Calculations on tetragonal CrRh8 (I4/mmm) with PET-OMat-S (machine-learned potential) yield a Hill shear modulus of 144.8 GPa, a VRH-averaged elastic modulus E of 359.0 GPa, a stiffness matrix element C11 of 445.9 GPa, a stiffness matrix element C12 of 82.91 GPa, a stiffness matrix element C13 of 164.2 GPa and a stiffness matrix element C33 of 358.6 GPa. With PET-OMat-S (machine-learned potential), we obtain for Pt6Ni5Al (C2/m) a Hill shear modulus of 79.68 GPa, a VRH-averaged elastic modulus E of 212.2 GPa, a polycrystalline Poisson's ratio ν (Hill average) of 0.332, a longitudinal wave speed cL in a polycrystal of 4.547 km s⁻¹, a transverse elastic wave velocity in the polycrystal of 2.281 km s⁻¹ and an elastic-constant Debye temperature TD of 320.1 K. With PET-OMat-S (machine-learned potential), we obtain for tetragonal ScRuPtSn (I-4m2) a Hill shear modulus of 73.24 GPa, a VRH-averaged elastic modulus E of 190.5 GPa, a stiffness matrix element C11 of 235.2 GPa, a stiffness matrix element C12 of 118.5 GPa, a stiffness matrix element C13 of 125.3 GPa and a stiffness matrix element C33 of 223.8 GPa. With PET-OMAD-S (machine-learned potential), we obtain for trigonal Hf6ZrNbN8 (P3m1) a Hill shear modulus of 147.1 GPa, a VRH-averaged elastic modulus E of 369.2 GPa, a stiffness matrix element C11 of 458.5 GPa, a stiffness matrix element C12 of 159.2 GPa, a stiffness matrix element C13 of 139.0 GPa and a stiffness matrix element C33 of 471.9 GPa. With MACE-MPA-0 (machine-learned potential), we obtain for orthorhombic Y3Cu2 (Cmmm) a Hill shear modulus of 20.73 GPa, a VRH-averaged elastic modulus E of 54.37 GPa, a polycrystalline Poisson's ratio ν (Hill average) of 0.311, a longitudinal wave speed cL in a polycrystal of 3.744 km s⁻¹, a transverse elastic wave velocity in the polycrystal of 1.959 km s⁻¹ and an elastic-constant Debye temperature TD of 225.5 K. With PET-OMAD-S (machine-learned potential), we obtain for V3N2 (R-3c) a Hill shear modulus of 106.2 GPa, a VRH-averaged elastic modulus E of 281.6 GPa, a stiffness matrix element C11 of 417.1 GPa, a stiffness matrix element C12 of 165.7 GPa, a stiffness matrix element C13 of 221.5 GPa and a stiffness matrix element C33 of 379.8 GPa. Calculations on monoclinic ordered GaSe0.5S0.5 (Cm) with rVV10 yield a Hill shear modulus of 18.89 GPa, a VRH-averaged elastic modulus E of 47.58 GPa, a ΔE_mix vs. R3m GaSe and R3m GaS of 5.009 meV/atom and a polycrystalline Poisson's ratio ν (Hill average) of 0.260. Calculations on rhombohedral FePtNi5 (R3m) with MACE-MPA-0 (machine-learned potential) yield a Hill shear modulus of 85.20 GPa, a VRH-averaged elastic modulus E of 224.2 GPa, a stiffness matrix element C11 of 349.2 GPa, a stiffness matrix element C12 of 150.8 GPa, a stiffness matrix element C13 of 119.6 GPa and a stiffness matrix element C33 of 347.2 GPa. Calculations on monoclinic Te (C2) with DFT (LDA) yield a Hill shear modulus of 23.45 GPa, a VRH-averaged elastic modulus E of 58.60 GPa, a polycrystalline Poisson's ratio ν (Hill average) of 0.250, a longitudinal wave speed cL in a polycrystal of 3.264 km s⁻¹, a transverse elastic wave velocity in the polycrystal of 1.885 km s⁻¹ and an elastic-constant Debye temperature TD of 196.0 K. When Te (A8, P3121) is measured, the Young's modulus is 41.2 GPa. When Te (P3121) is measured, the shear modulus is 15.7 GPa (291 K) and the Debye temperature is 152 K (calorimetric, low-temperature limit). When Te (P3221) is measured, the transverse speed of sound is 1.41 km/s (polycrystal, 98% dense, ultrasonic pulse-echo). When Te (hexagonal, P3121) is measured, the Poisson's ratio is 0.33 and the longitudinal speed of sound is 2610 m/s (293 K). Calculations on MnPtRhPd6 (Cm) with MACE-MPA-0 (machine-learned potential) (remark: not the ground state) yield a Hill shear modulus of 61.91 GPa, a VRH-averaged elastic modulus E of 165.2 GPa, a highest Gamma-point phonon wavenumber of the calculated cell of 198.6 cm-1, a ΔE_mix vs. C2/m MnRh2Pd6 and C2/m MnPt2Pd6 of 0.554 meV/atom, a polycrystalline Poisson's ratio ν (Hill average) of 0.334 and a longitudinal wave speed cL in a polycrystal of 4.543 km s⁻¹. With PET-OMAD-S (machine-learned potential), we obtain for rhombohedral Ti7C3N4 (R-3m) a Hill shear modulus of 177.3 GPa, a VRH-averaged elastic modulus E of 433.7 GPa, a stiffness matrix element C11 of 488.4 GPa, a stiffness matrix element C12 of 136.6 GPa, a stiffness matrix element C13 of 159.6 GPa and a stiffness matrix element C33 of 460.4 GPa. Calculations on orthorhombic La2Cu5Au (Amm2) with PET-OMat-S (machine-learned potential) yield a Hill shear modulus of 22.06 GPa, a VRH-averaged elastic modulus E of 60.33 GPa, a highest Gamma-point phonon wavenumber of the calculated cell of 192.8 cm-1, a ΔE_mix vs. P63/mmc LaAu3 and P63/mmc LaCu3 of -7.168 meV/atom, a polycrystalline Poisson's ratio ν (Hill average) of 0.367 and a longitudinal wave speed cL in a polycrystal of 3.550 km s⁻¹. Calculations on cubic K2YO6I (Fm-3m) with DFT-PBEsol yield a Hill shear modulus of 77.74 GPa, a VRH-averaged elastic modulus E of 193.0 GPa, a stiffness matrix element C11 of 272.7 GPa, a stiffness matrix element C12 of 50.23 GPa and a stiffness matrix element C44 of 60.96 GPa. Calculations on Sr2AgCuO4 (P4/mmm) with DFT-PBEsol yield a Hill shear modulus of 60.86 GPa, a VRH-averaged elastic modulus E of 154.7 GPa, a stiffness matrix element C11 of 279.1 GPa, a stiffness matrix element C12 of 110.1 GPa, a stiffness matrix element C13 of 38.73 GPa and a stiffness matrix element C33 of 153.0 GPa. With MACE-MPA-0 (machine-learned potential), we obtain for BaSr2Te3 (C2/c) a Hill shear modulus of 20.71 GPa, a VRH-averaged elastic modulus E of 51.20 GPa, a highest Gamma-point phonon wavenumber of the calculated cell of 130.7 cm-1, a polycrystalline Poisson's ratio ν (Hill average) of 0.236, a longitudinal wave speed cL in a polycrystal of 3.531 km s⁻¹ and a transverse elastic wave velocity in the polycrystal of 2.075 km s⁻¹. Calculations on Nb5VCoRh (Pmm2) with PET-OMat-S (machine-learned potential) yield a Hill shear modulus of 87.63 GPa, a VRH-averaged elastic modulus E of 228.4 GPa, a highest Gamma-point phonon wavenumber of the calculated cell of 310.9 cm-1, a ΔE_mix vs. Pm-3 Nb6CoRh and Pm-3 V6CoRh of 38.40 meV/atom, a polycrystalline Poisson's ratio ν (Hill average) of 0.303 and a longitudinal wave speed cL in a polycrystal of 6.002 km s⁻¹. With DFT (r2SCAN), we obtain for rhombohedral AgBS2 (R3c) a Hill shear modulus of 8.62 GPa, a VRH-averaged elastic modulus E of 23.77 GPa, a stiffness matrix element C11 of 67.58 GPa and a stiffness matrix element C12 of 36.19 GPa. With EAM (force field), we obtain for triclinic Pd5Au4Ag2 (P-1) a Hill shear modulus of 37.17 GPa, a VRH-averaged elastic modulus E of 103.7 GPa, a polycrystalline Poisson's ratio ν (Hill average) of 0.395, a longitudinal wave speed cL in a polycrystal of 3.830 km s⁻¹, a transverse elastic wave velocity in the polycrystal of 1.594 km s⁻¹ and an elastic-constant Debye temperature TD of 213.8 K. Calculations on hexagonal YScCTe (P6_3mc) with PET-OMAD-S (machine-learned potential) yield a Hill shear modulus of 58.90 GPa, a VRH-averaged elastic modulus E of 146.5 GPa, a stiffness matrix element C11 of 159.4 GPa, a stiffness matrix element C12 of 52.83 GPa, a stiffness matrix element C13 of 66.36 GPa and a stiffness matrix element C33 of 169.7 GPa. With MEAM (force field), we obtain for CrNi5 (P4/mmm) a Hill shear modulus of 82.16 GPa, a VRH-averaged elastic modulus E of 214.8 GPa, a stiffness matrix element C11 of 324.6 GPa, a stiffness matrix element C12 of 79.86 GPa, a stiffness matrix element C13 of 153.1 GPa and a stiffness matrix element C33 of 246.4 GPa. Calculations on triclinic MgZn5Ge3O12 (P1) with SevenNet-l3i5 (machine-learned potential) yield a Hill shear modulus of 29.30 GPa, a VRH-averaged elastic modulus E of 80.58 GPa, a highest Gamma-point phonon wavenumber of the calculated cell of 750.6 cm-1, a ΔE_mix vs. R-3 Zn2GeO4 and R-3 Mg2GeO4 of -0.904 meV/atom, a polycrystalline Poisson's ratio ν (Hill average) of 0.375 and a longitudinal wave speed cL in a polycrystal of 5.814 km s⁻¹. Calculations on rhombohedral ordered Mg0.25Hg0.25Zn0.5S (R3m) with PET-OMat-S (machine-learned potential) yield a Hill shear modulus of 23.77 GPa, a VRH-averaged elastic modulus E of 62.84 GPa, a stiffness matrix element C11 of 91.12 GPa, a stiffness matrix element C12 of 44.11 GPa, a stiffness matrix element C13 of 37.42 GPa and a stiffness matrix element C33 of 110.4 GPa. With PET-OMat-S (machine-learned potential), we obtain for triclinic ordered LiAl0.5Ga0.5Te0.5Se1.5 (P1) a Hill shear modulus of 17.14 GPa, a VRH-averaged elastic modulus E of 43.90 GPa, a highest Gamma-point phonon wavenumber of the calculated cell of 365.9 cm-1, a ΔE_mix vs. Pc Li2AlGaTe4 and Pc Li2AlGaSe4 of 8.150 meV/atom, a polycrystalline Poisson's ratio ν (Hill average) of 0.281 and a longitudinal wave speed cL in a polycrystal of 3.811 km s⁻¹. Calculations on orthorhombic ordered Mg0.5Zn0.25Cd0.25S0.75Se0.25 (Amm2) with MACE-MPA-0 (machine-learned potential) yield a Hill shear modulus of 19.59 GPa, a VRH-averaged elastic modulus E of 52.29 GPa, a highest Gamma-point phonon wavenumber of the calculated cell of 303.6 cm-1, a ΔE_mix vs. Amm2 Mg2Cd2S3Se and Amm2 Mg2Zn2S3Se of 22.23 meV/atom, a polycrystalline Poisson's ratio ν (Hill average) of 0.335 and a longitudinal wave speed cL in a polycrystal of 4.769 km s⁻¹.